At the DFT-r2SCAN level, the (0001) face of ordered Na0.5Li0.5Sn in R-3m shows a specific surface energy of 0.29 J m⁻². At the r2SCAN+rVV10 level, Ge1 Mg1 P4 Sc2 in R-3m shows a ρ of 3.52 g/cc, an energy relative to competing phases of 218 meV atom⁻¹, a cohesion energy of 4.40 eV atom⁻¹ and a density of states at the Fermi energy of 0.29 per eV per atom. At the DFT-r2SCAN level, Cr2 In1 Ti1 in P4/nmm shows a site magnetic moment (max.) of 2.54 μ_B, a net magnetization of 0.00 T and an abs((N_↑ − N_↓)/(N_↑ + N_↓)) at E_F of 0.00 %. According to PET-MAD, harmonic, on a structure that the potential relaxed and DFT didn't, Al3NTe3 in P63/m has a frequency of the softest zone-centre optic mode with a machine-learning interatomic potential (negative when imaginary) of 37 cm-1, a highest zone-centre mode wavenumber from an ML force field neglecting LO/TO splitting of 864 cm-1, a MLIP-predicted frequency of the softest cell-doubling mode (negative for an unstable mode) of 20 cm-1, a most negative phonon frequency (MLIP, 0 if no imaginary modes) of 0 cm-1, an upper limit of the phonon spectrum predicted by an ML potential of 889 cm-1 and a first moment of the normalised phonon DOS from a machine-learned potential of 258 cm-1. At the r2SCAN+rVV10 level, As4 Mn11 Te5 in Cmme shows a site magnetic moment (max.) of 4.17 μ_B, a net magnetization of 0.00 T and an E(lowest non-FM order) − E(FM) of -411 meV per magnetic atom. According to r2SCAN+U, Cu1 La1 O3 in Pm-3m has a volume per atom of 11.4 Å³ per atom. Measurements on Cu1 La1 O3 (P4/mmm) find a volume of 11.59 Å³/atom (diffraction). At the DFT-r2SCAN level, Al1 Mn4 Ti5 in P4/m shows a heat of formation of -0.18 eV atom⁻¹. At the G0W0@HSE06 with spin-orbit coupling level, Ag2 Cd1 Ge1 Te4 in I-4 shows an E_inv (G0W0, negative for inverted bands) of 0.80 eV and an energy margin of the topological classification (G0W0) of 0.80 eV. According to DFT-r2SCAN, Ba2 Nb5 O9 in P4/mmm has a net spin moment of 0.00 μB per atom. At the DFT-r2SCAN level, the (0001) face of B12 Be1 N2 in R-3m (remark: may be polar) shows a specific surface energy of 3.06 J m⁻². According to r2SCAN+rVV10, CsFeSe2 in C2/c has a site magnetic moment (max.) of 3.49 μ_B, a net magnetization of 0.00 T and an E(lowest non-FM order) − E(FM) of -390 meV per magnetic atom. At the r2SCAN+U level, Cr1 O3 W1 in R-3 shows a shear modulus G of 72 GPa and a Young's modulus of 195 GPa. At the r2SCAN+rVV10 level, Ag4CoS3 in I4/mmm shows a volume per atom of 16.6 Å³ per atom. According to DFT-r2SCAN, Co1 Fe2 Pt1 in P4/mmm has a net spin moment of 2.12 μB per atom. According to r2SCAN+rVV10, Fe1 In2 Se6 Si1 in P21212 has a volume per atom of 26.6 Å³ per atom. At the r2SCAN+U level, CuFeO2 in P3m1 shows a net magnetization after relaxing the spin orientations of 0.00 T and a net magnetization per magnetic atom after relaxation of the spin directions of 0.00 μ_B. At the r2SCAN+rVV10 level, the (001) surface of Hg3As4O12Br2 in P-1 shows a specific surface energy of 0.09 J m⁻². At the DFT-r2SCAN level, In1 N1 Ta1 in Cmc21 shows a heat of formation of -0.85 eV atom⁻¹. At the DFT-r2SCAN level, Cr2 N6 Th3 in I4/mmm shows a compression modulus of 212 GPa. According to r2SCAN+rVV10, the (10-1) face of Cs8 F1 N9 O5 Se1 in P1 (remark: perhaps lowered by a distortion) has a specific surface energy of 0.25 J m⁻². At the DFT-r2SCAN level, Al3 Ge1 Mg1 N5 in P21 shows a heat of formation of -1.26 eV atom⁻¹. At the r2SCAN+U level, O4 V3 in C2/c shows a compression modulus of 187 GPa. According to DFT-r2SCAN, CuIn2Ge2N5 in R-3m has a ρ of 6.77 g/cc, an energy relative to competing phases of 192 meV atom⁻¹, a cohesion energy of 3.96 eV atom⁻¹ and a density of states at the Fermi energy of 0.05 per eV per atom. At the DFT-r2SCAN level, Au1 In2 Zr2 in P4/m shows a volume per atom of 21.1 Å³ per atom.